Calculated properties

r2SCAN+rVV10 predicts that ThSc$_2$Co (Cmcm) has a net magnetization of 0.0 μB per atom.

r2SCAN+rVV10 gives antiperovskite Sr3PbO (Pm-3m) an atomic volume of 27 Å^3/atom. As measured, Sr3PbO (Pm-3m) has a volume of 27.32 Å³/atom (diffraction).